Simulation summary

With HSE06@PBE, we obtain for h-boron nitride (P6_3/mmc, hexagonal) (at p = 1.5 GPa) a theoretical direct band gap of 4.700 eV. Experiment gives BN (hexagonal (h-BN), P63/mmc) a smallest direct gap of 6.45 eV (film, doped, 300 K, photocurrent excitation spectroscopy).
With GGA-PBEsol, we obtain for Li4NiPdAs4 (C2/m) (-1% biaxial strain in the (001) plane) a d_max from Ni to its first coordination shell of 2.712 Å and a perpendicular strain ε_⊥ along the (001) normal of 0.447 %.
With RPBE, we obtain for rhombohedral ScIn2AlO6 (R3, rhombohedral) a m_e* of 0.34 m_e.
With rev-vdW-DF2, we obtain for trigonal CrPCl (P3m1, trigonal) (remark: doubtful) a direction-averaged hole mass m_h (harmonic mean) of 3.266 m_e.
Calculations on Zr2GeSiO8 (I-4) (-1.5% biaxial strain in the (110) plane) with rigid-ion Morse (force field) yield a volume per atom of 10.1 Å³/atom.
With SevenNet-0 (machine-learned potential), we obtain for CsRbPb2Br6 (P4/mmm) a volume per atom of 43.1 Å³/atom.
With LDA, we obtain for RuIr (Pm-3m) (on the lattice of RuAl) a density of states N(E) averaged over approximately E_F ± 0.2 eV of 2.078 states/eV per atom, a Fermi velocity averaged over the Fermi surface of 3.001 10⁵ m/s and a largest single-site spin moment (m_max) of 0.000 μ_B.
Calculations on cubic Pt2SiO4 (Fd-3m, cubic) with GGA-PBEsol yield a density of states N(E) averaged over approximately E_F ± 0.4 eV of 0.986 states/eV per atom.
With PBE+U, we obtain for GeSiO4 (F-43m) a volume per atom of 19.2 Å³/atom.
With GGA-PBEsol, we obtain for α-boron (R-3m, rhombohedral) (under biaxial strain of -1.6% in the (10-10) plane) a lowest zone-center optical phonon frequency (negative if imaginary) of 487.8 cm-1, a ⟨ε_∞⟩ of 9.560 and a long-wavelength refractive index n_∞ averaged over polarisation directions of 3.092. In the lab, unstrained B (beta-rhombohedral, R-3m) shows an electronic permittivity of 8.4 (polycrystal, short-wavelength side of the 21 um absorption band). In the lab, unstrained B (β-rhombohedral, R-3m) shows a refractive index of 3.3 (at 500 nm).
With PET-OMat-S (machine-learned potential), we obtain for La5N4Sb (C2/m) (-1.5% biaxial strain in the (010) plane) an E_strained − E_unstrained of 3.490 meV per atom and an average in-plane stress (σ_xx + σ_yy)/2 (tensile > 0) of -1.518 GPa.
With PET-MAD-S 1.6 (machine-learned potential), we obtain for PbGeSi6 (P3m1) a volume per atom of 22.7 Å³/atom.
Calculations on tetragonal BaPbHf2O6 (P4/mmm, tetragonal) with GW (G₀W₀@PBE) yield a theoretical band gap of 4.08 eV.
With LDA, we obtain for orthorhombic ZrTiSi2 (Pmm2, orthorhombic) a density of states N(E) averaged over approximately E_F ± 0.2 eV of 0.501 states/eV per atom, a Fermi velocity averaged over the Fermi surface of 4.732 10⁵ m/s, a Voigt–Reuss–Hill shear modulus of 45.78 GPa, an E_Hill of 123.3 GPa, a Poisson's ratio (Voigt–Reuss–Hill average) of 0.346 and a longitudinal sound velocity v_l (polycrystalline) of 6.099 km/s.
With GGA-PBEsol, we obtain for D022 NbPd3 (I4/mmm, tetragonal) a density of states N(E) averaged over approximately E_F ± 0.2 eV of 0.466 states/eV per atom, a Fermi velocity averaged over the Fermi surface of 4.596 10⁵ m/s, a Drude plasma energy ħω_p averaged over directions of 4.484 eV, an intraband plasma energy for polarisation parallel to the basal plane of 4.831 eV, a bare c-axis plasma frequency ω_p,c of 3.692 eV and an orientation-averaged ρλ product of 13.10 10⁻¹⁶ Ω m².
With MACE-MPA-0 (machine-learned potential), we obtain for hexagonal CoRu (P6_3/mmc, hexagonal) a lowest zone-center optical phonon frequency (negative if imaginary) of 109.7 cm-1.